Crystal; Symmetry; System; Functional; Remark; Result; experiment
Hf3TiSe6Te2; P2/m; Sb substituting for Se (next to 3 Hf), 1 in 24; SCAN+rVV10; doubtful: it includes the strain energy of another functional's geometry; energy of substitution 2.60 eV; -
Ag2Al6Ga (100) surface; C2/m, no. 12; 8.5 Å slab; WC; -; calculated band gap 0.00 eV; -
LaZnAl; P4/nmm; Ga substituting for Al, 1 in 8; DFT (PBEsol); -; D(E) averaged from about 0.4 eV below to about 0.4 eV above E_F 0.815 states/eV per atom; -
rutile O2V (101) surface; P42/mnm, no. 136; 7.2 Å slab; DFT (PBEsol); -; calculated band gap 0.00 eV; bulk O2V (P21/c): band gap 0.6 eV
InO2Sc3; Pmmn, no. 59; neutral Sc interstitial, periodic cell with 24 atoms; AM05; -; D(E) averaged from about 0.4 eV below to about 0.4 eV above E_F 0.610 states/eV per atom; -
Ba2Ag2S2Se; C2/m; -; rMS-RPBEl; -; calculated minimum direct energy gap 1.384 eV; -
Mg3Cd5Te8; Pm; neutral Mg vacancy (site 1 of 3), 32-atom cell, from the pure elements; hybrid DFT (HSE06); doubtful: it includes the strain energy of another functional's geometry; E_form 4.31 eV; -
CoIr2Ti4; R-3m, no. 166; neutral antisite Co on the Ir sublattice, periodic cell with 28 atoms; HSE03; doubtful; net spin magnetisation per cell 3.723 Bohr magnetons; -
ordered PbS0.375Se0.5Te0.125; P4/mmm, no. 123; Cl replacing Se (site 2 of 2), site fraction 1/8; LAK; doubtful; "net spin magnetisation per cell 0.065 Bohr magnetons; maximum spin magnetic moment on a single atom 0.016 Bohr magnetons"; -
Cl3CuFr; C2/c, no. 15; neutral Cu monovacancy, periodic cell with 30 atoms; DFT (LDA); -; "net spin magnetisation per cell 2.998 Bohr magnetons; maximum spin magnetic moment on a single atom 0.430 Bohr magnetons"; -
ordered In0.5Ga0.5P0.5Sb0.5; Cm, no. 8; neutral In monovacancy (next to 1 P and 3 Sb), periodic cell with 36 atoms; DFT (PBEsol); -; calculated HOMO-LUMO gap 0.000 eV; -
HgPF6Br; P1; -; PET-MAD-S 1.6+D3(BJ) (machine-learned potential); -; V/N 15.7 Å3/atom; -
BiGaTeO6; P312; (11-20) surface, 10.4 Å film; DFT (PBEsol); -; calculated band gap 2.05 eV; bulk BiGaTeO6 (P312): band gap 3.49 eV (298 K, UV-vis diffuse reflectance)
Ca2PtSi; P21/m, no. 11; -; hybrid DFT (HSE06); -; D(E) averaged from about 0.4 eV below to about 0.4 eV above E_F 0.363 states/eV per atom; -
InGaAl2B2P6; P1; -; DFT (PBEsol); -; bulk modulus B 98 GPa; -
Co3Fe2Si3; Amm2, no. 38; -; DFT (LDA); -; V/N 10.0 Å3/atom; -